First-principles data

Within PBE+D3(BJ), a neutral Te-on-Se antisite in TaNbSe2Te2 (P-6m2) (24-atom cell, from the pure elements) is found to have an E_form of 0.60 eV.
Within SevenNet-l3i5+D3(BJ) (machine-learned potential), a neutral In interstitial in zinc-blende InSb (F-43m) (32-atom cell, In-rich) is found to have an E_form of 1.23 eV.
hexagonal NaGeN(11-20) (P6₃mc) (slab thickness = 6.2 Å) was studied in PBE, where its mean NN distance equals 2.038 Å, its slab thickness d between the centres of the outermost atoms equals 5.291 Å and its smallest interatomic separation equals 1.858 Å.
cubic Mn₃InC (Pm-3m) was studied in r2SCAN (remark: doubtful), where its V/N equals 13.5 A^3/atom.
cubic LaFe₄P₁₂ (Im-3) was studied in PBE, where its lattice parameter a equals 7.823 Å. In the lab, it shows a = 7.832 Å (powder).
Within PBEsol, tetragonal IrPtO₄(100) (P-42₁m) (slab thickness = 6.9 Å) (remark: doubtful: it includes the strain energy of another functional's geometry) is found to have a surface energy γ of 1.77 J m-2.
orthorhombic ordered Sn₀.₂₅Si₀.₇₅ (Fmm2) was studied in PBEsol, where its ΔHf equals 0.19 eV/atom.
trigonal CrFeTe₂ (P-3m1) was studied in SevenNet-l3i5 (machine-learned potential), where its modulus of rigidity (Hill average) equals 26.16 GPa, its Hill-averaged Young's modulus equals 66.71 GPa, its C11 equals 69.54 GPa, its C12 equals 23.71 GPa, its C13 equals 42.43 GPa and its C33 equals 115.9 GPa.